With DFT (PBEsol), we obtain for zinc-blende indium antimonide a bulk elastic modulus of 43 GPa. Experimentally, InSb (F-43m) has a bulk modulus of 48.31 GPa.
Calculations on InAsAlN3 [P21] with DFT (r2SCAN) (remark: doubtful) yield a m_e* of 0.62 mₑ.
Calculations on SiGe5N8 [Pm] (-1.5% (001) biaxial strain) with DFT (PBEsol) yield a calculated smallest direct gap of 2.624 eV.
Calculations on Fe4Ti4Ge5Sn2 [Fmm2] with DFT (PBE) yield a volume per atom of 16 Å3/atom.
With DFT (r2SCAN), we obtain for In3P2As [P3m1] an isotropic shear modulus μ (Hill approximation) of 32.39 GPa, an isotropic Young's modulus in the Voigt–Reuss–Hill (VRH) scheme of 83.25 GPa, an elastic modulus C11 of 114.8 GPa, an elastic modulus C12 of 42.98 GPa and an elastic modulus C13 of 35.70 GPa.
Calculations on a sheet of Ga2SeS with DFT-LDA (remark: doubtful) yield an electron affinity of 4.0 eV.
With DFT-LDA, we obtain for rhenium hexachloride [R-3] a net spin moment of 0.1 μ_B/atom.
Calculations on Cs2Te3 [Cmc21] with DFT (PBE) (remark: doubtful: it includes the strain energy of another functional's geometry) yield a ΔH_f of -0.7 eV atom⁻¹.
Calculations on Al4PAs3 [Pmm2] with DFT (PBE) (remark: without LO-TO splitting) yield a highest-frequency Γ mode without LO–TO splitting of 404 cm^-1.
With DFT (PBE), we obtain for beta-gallium nitride (+1.5% (001) biaxial strain) (remark: without LO-TO splitting) a highest-frequency Γ mode without LO–TO splitting of 507 cm^-1. In experiments on unstrained GaN (F-43m), the highest zone-centre phonon is 552 cm⁻¹.
With PW91, we obtain for an atomically thin sheet of InTeI a calculated smallest direct gap of 1.956 eV.
With MACE-MPA-0 (machine-learned potential), we obtain for CuInTe2 [C2/m] (+1% biaxial strain in the (100) plane) a ΔE vs. the undeformed cell of 0.976 meV atom⁻¹ and an average in-plane stress (tensile positive) of 0.611 GPa.
With DFT (PBE), we obtain for Cr2AlAs [P21] (+3% (100) biaxial strain) (remark: doubtful) a calculated energy gap of 0.0 eV.
With rev-vdW-DF2, we obtain for SrBiS2F [P4/nmm] a ΔH_f of -1.9 eV atom⁻¹.
With DFT (PBE), we obtain for SnTi2O6 [C222] (remark: doubtful) a m_e* of 1.68 mₑ.
Calculations on Mg3ZnS3Se [Pmm2] with HSE06@PBE yield a calculated smallest direct gap of 3.653 eV.
With DFT-LDA, we obtain for a sheet of TaSnSe4 a D(E) averaged from about 0.2 eV below to about 0.2 eV above E_F of 0.430 states/eV per atom.
With HSE06@PBE, we obtain for a sheet of ZnCl2 (+1% biaxial strain in its plane) an electron affinity of 3.1 eV.
Calculations on Ti2CSn MAX phase with DFT (r2SCAN) (remark: doubtful: the k-mesh, or the interpolation on it, may be too coarse) yield a D(E) averaged from about 0.2 eV below to about 0.2 eV above E_F of 0.441 states/eV per atom.
Calculations on zirconium diselenide [Fm-3m] with MACE-MPA-0 (machine-learned potential) (remark: without LO-TO splitting) yield a highest-frequency Γ mode without LO–TO splitting of 133 cm^-1.
With GW (G0W0@LDA), we obtain for lonsdaleite silicon (-0.5% (10-10) biaxial strain) a calculated smallest direct gap of 1.496 eV. Experiment gives unstrained Si (Fd-3m) a smallest direct gap of 3.48 eV.
Calculations on Mn2Ag5O6 [P-31m] with PBE+U yield an a of 5.626 Å and a length of lattice vector c of 6.236 Å.
With PW91, we obtain for FeNiB2 [Amm2] (biaxially strained by -1.5% in the (001) plane, cell otherwise fixed) a D(E) averaged from about 0.2 eV below to about 0.2 eV above E_F of 0.431 states/eV per atom, an average v_F of 3.162 10⁵ m/s, a spin polarisation near the Fermi level of 7.00 % and a largest single-site spin moment (m_max) of 0.930 μB.
Calculations on Hg2ZnSe2Te [Immm] with DFT (PBEsol) yield a D(E) averaged from about 0.2 eV below to about 0.2 eV above E_F of 0.462 states/eV per atom.
With MACE-MPA-0 (machine-learned potential), we obtain for FeCoB2 [Pmn21] a bulk elastic modulus of 261 GPa.
With DFT (PBE), we obtain for ZnNi2O4 [Fd-3m] (+3.6% (111) biaxial strain) an a of 8.401 Å, a volumetric mass density of 5.544 g/cm^3, a mean nearest-neighbour (NN) spacing of 1.974 Å, a shortest O–neighbor distance in the first coordination shell of 1.968 Å, a maximum distance from O to its first-shell neighbors of 2.041 Å and a strain along the (111) plane normal of -2.999 %.
Calculations on Cd2ZnN2 [I4/mmm] with DFT (PBEsol) (remark: without LO-TO splitting) yield a highest-frequency Γ mode without LO–TO splitting of 651 cm^-1.
With r²SCAN0, we obtain for Ba2ScTaO6 [P4/mmm] (+1.5% (110) biaxial strain) a calculated energy gap of 3.3 eV. As measured, unstrained Ba2ScTaO6 (Fm-3m) has a band gap of 4.66 eV (powder, diffuse reflectance).
Calculations on SnSi5 [I-4m2] with PBE0 yield a calculated smallest direct gap of 1.542 eV.
Calculations on FeCo3S8 [R-3] (+1% (0001) biaxial strain) with PET-OMat-S (machine-learned potential) yield a ΔE vs. the undeformed cell of 2.275 meV atom⁻¹ and an average in-plane stress (tensile positive) of 2.625 GPa.
Calculations on InCuO [Cmme] (pressure: 1.5 GPa) with r²SCAN+D3(BJ) (remark: doubtful) yield a D(E) averaged from about 0.2 eV below to about 0.2 eV above E_F of 0.111 states/eV per atom.
With MACE-MPA-0 (machine-learned potential), we obtain for InGa2N2Sb [Imm2] (+2% biaxial strain in the (001) plane) a volume per atom of 18 Å3/atom.